[GGA-PBE] Ag3CdNiSe4 (P-43m, #215), spins ferromagnetic: mean atomic volume = 25 Å³/atom
[PET-MAD-S 1.6 (machine-learned potential)] Au3CuSn4 (P-3m1, #164): mean atomic volume = 22 Å³/atom
[PET-OMat-S (machine-learned potential)] chalcopyrite silver gallium diselenide, -1.6% uniaxial strain along [100]: mean atomic volume = 26 Å³/atom; vs observed: unstrained AgGaSe2 (I-42d): volume 24.42 Å³/atom (diffraction)
[r²SCAN] AlBAsSb (R3m, #160), +0.75% biaxial strain in the (0001) plane: mean atomic volume = 22 Å³/atom
[LDA+U] AgSbTi2O6 (R3, #146), -0.75% biaxial strain in the (0001) plane (remark: doubtful: it relaxed to a cell whose proportions differ from the given one's by over 8%): mean atomic volume = 12 Å³/atom
[GFN1-xTB (tight binding)] Ge3Si (R3m): mean atomic volume = 24 Å³/atom
[PET-OMat-S (machine-learned potential)] MgAl2CGe (P3m1, #156), at 3 GPa: mean atomic volume = 15 Å³/atom
[r²SCAN+rVV10] Y2ZrSiO7 (Cm, #8): mean atomic volume = 14 Å³/atom
[SevenNet-l3i5+D3(BJ) (machine-learned potential)] AlInGa6P2As6 (Cm): mean atomic volume = 23 Å³/atom
[GGA-PBEsol] MnCoPtNi (Imma, #74): mean atomic volume = 12 Å³/atom
[LDA] SnCuO2 (P4/nmm): mean atomic volume = 15 Å³/atom
[GGA-PBEsol] TaNb3CN3 (Pmm2, #25), +0.5% uniaxial strain along [001]: mean atomic volume = 11 Å³/atom
[PET-OMat-S (machine-learned potential)] CdHg5Te6 (C2, #5), +1% biaxial strain in the (001) plane: mean atomic volume = 34 Å³/atom
[PBE+D3(BJ)] TiSnNbSe6 (Cm, #8): mean atomic volume = 22 Å³/atom
[r²SCAN] Sr2CdWO6 (Pmmn): mean atomic volume = 14 Å³/atom
[rev-vdW-DF2] Hf2Zr3S7Se3 (P3m1), -3% biaxial strain in the (0001) plane: mean atomic volume = 22 Å³/atom
[GGA-PBE] ordered Hf0.5Zr0.5O2 (I41/a, #88), +1% uniaxial strain along [001]: mean atomic volume = 11 Å³/atom
[Stillinger-Weber (force field)] Zn6Se3TeS2 (P2) (remark: doubtful: it relaxed to a cell whose proportions differ from the given one's by over 8%): mean atomic volume = 21 Å³/atom
[PET-OMat-S (machine-learned potential)] Hf2ZrWN4 (Cmmm, #65): mean atomic volume = 11 Å³/atom
[rev-vdW-DF2] NbMoSe4 (Cm, #8), -1.5% uniaxial strain along [100]: mean atomic volume = 21 Å³/atom
[GGA-PBEsol] Ce3ZrO8 (P4/mmm, #123), started as P4/mmm: mean atomic volume = 13 Å³/atom
[PET-MAD-S 1.6 (machine-learned potential)] GaAl3O6 (R3): mean atomic volume = 9 Å³/atom
[WC] SnWO5 (Pm, #6), at 10 GPa: mean atomic volume = 13 Å³/atom
[GGA-PBE] Hf2TiN2 (R3m, #160): mean atomic volume = 13 Å³/atom
[PET-MAD-S 1.6 (machine-learned potential)] YSc5N6 (Pmmm, #47), -1.6% biaxial strain in the (001) plane: mean atomic volume = 12 Å³/atom
[SevenNet-l3i5+D3(BJ) (machine-learned potential)] ordered K0.8Na0.2Cl (C2/m, #12), +2% biaxial strain in the (001) plane: mean atomic volume = 29 Å³/atom
[GGA-PBEsol] Ru2PtNi2Si10 (R3m, #160): mean atomic volume = 14 Å³/atom
[GGA-PBEsol] ordered InTe0.6S0.4 (I4/mmm, #139), -4.5% uniaxial strain along [100]: mean atomic volume = 26 Å³/atom
[LDA] ordered Sn0.125Ge0.875 (P3m1, #156): mean atomic volume = 24 Å³/atom
[PET-OMat-S+D3(BJ) (machine-learned potential)] scandium(III) oxide (R-3c, #167): mean atomic volume = 12 Å³/atom; vs observed: Sc2O3 (Ia-3): volume 11.96 Å³/atom (diffraction)
[PET-OMat-S+D3(BJ) (machine-learned potential)] paraguanajuatite (bismuth triselenide): mean atomic volume = 28 Å³/atom; vs observed: volume 28.38 Å³/atom (diffraction)
[LDA] CoCuO4 (Amm2, #38): mean atomic volume = 9 Å³/atom